CoTiGe₂ in P4/mmm by PBE → density ρ 7.452 g/cm3, nearest-neighbor distance averaged over all atoms 2.583 Å, cell parameter a 2.907 Å, cell parameter along the c axis 6.647 Å, average nearest-neighbor distance at the 12-coordinate Ge site 2.734 Å
AgTi in P4/nmm by PBEsol → density ρ 7.892 g/cm3, nearest-neighbor distance averaged over all atoms 2.750 Å, cell parameter a 3.228 Å, cell parameter along the c axis 6.290 Å, average nearest-neighbor distance at the 9-coordinate Ag site 2.814 Å; vs expt.: a = 2.903 Å
InS (indium monosulfide) in C2/m by PBE+D3(BJ) → density ρ 5.332 g/cm3, nearest-neighbor distance averaged over all atoms 2.549 Å, cell parameter a 11.65 Å, length of lattice vector b 3.962 Å, cell parameter along the c axis 4.245 Å, conventional unit-cell parameter β 111.0 degrees; vs expt.: InS (orthorhombic, Pnnm): density = 5.2 g/cm³ (298 K)
WTiLi₂O₆ in P4/m by PBEsol → density ρ 5.397 g/cm3, nearest-neighbor distance averaged over all atoms 1.984 Å, cell parameter a 5.250 Å, cell parameter along the c axis 3.813 Å, average nearest-neighbor distance at the 6-coordinate Ti site 1.947 Å
VCsO₂ in P4/mmm by PBEsol (remark: not the ground state) → density ρ 5.419 g/cm3, nearest-neighbor distance averaged over all atoms 2.470 Å, cell parameter a 3.493 Å, cell parameter along the c axis 5.419 Å, average nearest-neighbor distance at the 6-coordinate Cs site 2.550 Å
Nb₃Hf₂CN₄ in Immm by PBEsol → density ρ 10.62 g/cm3, nearest-neighbor distance averaged over all atoms 2.202 Å, cell parameter a 3.143 Å, length of lattice vector b 4.419 Å, cell parameter along the c axis 15.84 Å, average nearest-neighbor distance at the 6-coordinate Hf site 2.221 Å
CdS in P63/mmc by PBE → density ρ 5.695 g/cm3, nearest-neighbor distance averaged over all atoms 2.762 Å, cell parameter a 3.876 Å, cell parameter along the c axis 6.475 Å, minimum nearest-neighbour distance for Cd 2.762 Å; vs expt.: CdS (P63mc): density = 4.87 g/cm³
alpha-Sn in Fd-3m by r²SCAN → density ρ 5.573 g/cm3, nearest-neighbor distance averaged over all atoms 2.843 Å, cell parameter a 6.565 Å, average nearest-neighbor distance at the 4-coordinate Sn site 2.843 Å; vs expt.: density = 5769 kg/m³ (α, 293 K), a = 6.491 Å (cubic (FCC lattice))
LaPO₄ (lanthanum orthophosphate) in Cmcm by LDA → density ρ 5.795 g/cm3, nearest-neighbor distance averaged over all atoms 1.748 Å, cell parameter a 3.848 Å, length of lattice vector b 12.69 Å, cell parameter along the c axis 5.491 Å, average nearest-neighbor distance at the 6-coordinate P site 1.912 Å; vs expt.: LaPO4 (monazite, P21/c): density = 5.08 g/cm³ (calculated from cell)
CaPdF4 in I4/mcm by PBEsol → density ρ 4.623 g/cm3, nearest-neighbor distance averaged over all atoms 2.048 Å, cell parameter a 5.529 Å, cell parameter along the c axis 10.46 Å, average nearest-neighbor distance at the 4-coordinate Pd site 1.986 Å; vs expt.: density = 4.58 g/cm³ (KBrF4 type, X-ray), a = 5.521, c = 10.57 Å (KBrF4 type)
RhNi2 in P-3m1 by PBEsol → density ρ 10.42 g/cm3, nearest-neighbor distance averaged over all atoms 2.488 Å, cell parameter a 2.571 Å, cell parameter along the c axis 6.132 Å, average nearest-neighbor distance at the 12-coordinate Ni site 2.539 Å
Ga₄O₃ in P2₁/m by PBE+D3(BJ) → density ρ 5.833 g/cm3, nearest-neighbor distance averaged over all atoms 2.070 Å, cell parameter a 6.654 Å, length of lattice vector b 2.930 Å, cell parameter along the c axis 9.959 Å, conventional unit-cell parameter β 106.6 degrees
NaAlBr₄ (sodium tetrabromoaluminate) in Cmmm by PBE+D3(BJ) → density ρ 3.745 g/cm3, nearest-neighbor distance averaged over all atoms 2.546 Å, cell parameter a 8.956 Å, length of lattice vector b 9.498 Å, cell parameter along the c axis 3.853 Å, average nearest-neighbor distance at the 4-coordinate Na site 2.810 Å
Al₂BiScO₆ in R32 by PBE → density ρ 6.423 g/cm3, nearest-neighbor distance averaged over all atoms 1.973 Å, cell parameter a 5.295 Å, cell parameter along the c axis 12.90 Å, average nearest-neighbor distance at the 12-coordinate Sc site 2.654 Å
InGaSb2 in P3m1 by PBE → density ρ 5.343 g/cm3, nearest-neighbor distance averaged over all atoms 2.745 Å, cell parameter a 4.532 Å, cell parameter along the c axis 7.480 Å, average nearest-neighbor distance at the 4-coordinate Sb site 2.787 Å
Zr₂YCsO₆ in P4/mmm by PBE → density ρ 5.745 g/cm3, nearest-neighbor distance averaged over all atoms 2.231 Å, cell parameter a 4.165 Å, cell parameter along the c axis 8.336 Å, average nearest-neighbor distance at the 6-coordinate Zr site 2.102 Å
WTaS₂Se₂ in P3m1 by PBE+D3(BJ) → density ρ 8.432 g/cm3, nearest-neighbor distance averaged over all atoms 2.480 Å, cell parameter a 3.289 Å, cell parameter along the c axis 12.34 Å, average nearest-neighbor distance at the 6-coordinate W site 2.485 Å
Al₈GaInP₁₀ in Cm by PBE → density ρ 2.761 g/cm3, nearest-neighbor distance averaged over all atoms 2.387 Å, cell parameter a 20.38 Å, length of lattice vector b 3.928 Å, cell parameter along the c axis 11.09 Å, conventional unit-cell parameter β 105.8 degrees
Pb2In2O5 in Ima2 by r²SCAN → density ρ 8.209 g/cm3, nearest-neighbor distance averaged over all atoms 2.169 Å, cell parameter a 16.02 Å, length of lattice vector b 6.163 Å, cell parameter along the c axis 5.932 Å, average nearest-neighbor distance at the 7-coordinate Pb site 2.677 Å
Al₄In₄N₅P₃ in Pm by PBE → density ρ 4.551 g/cm3, nearest-neighbor distance averaged over all atoms 2.074 Å, cell parameter a 5.121 Å, length of lattice vector b 3.627 Å, cell parameter along the c axis 14.35 Å, conventional unit-cell parameter β 90.64 degrees
GaSbSe₂Te in R3m by PBE+D3(BJ) → density ρ 6.242 g/cm3, nearest-neighbor distance averaged over all atoms 2.736 Å, cell parameter a 3.972 Å, cell parameter along the c axis 27.87 Å, average nearest-neighbor distance at the 6-coordinate Ga site 2.768 Å
ZrWTe8 in P422 by PBEsol → density ρ 7.455 g/cm3, nearest-neighbor distance averaged over all atoms 2.840 Å, cell parameter a 6.481 Å, cell parameter along the c axis 6.873 Å, average nearest-neighbor distance at the 8-coordinate W site 2.829 Å
Ni₃RuSi₄ in Pm by r²SCAN → density ρ 6.563 g/cm3, nearest-neighbor distance averaged over all atoms 2.305 Å, cell parameter a 5.390 Å, length of lattice vector b 3.055 Å, cell parameter along the c axis 5.985 Å, conventional unit-cell parameter β 90.13 degrees
TiAl (titanium aluminide) in P4/nmm by r²SCAN → density ρ 3.806 g/cm3, nearest-neighbor distance averaged over all atoms 2.829 Å, cell parameter a 2.829 Å, cell parameter along the c axis 8.158 Å, average nearest-neighbor distance at the 14-coordinate Ti site 3.026 Å; vs expt.: TiAl (P4/mmm): density = 3.9 g/cm³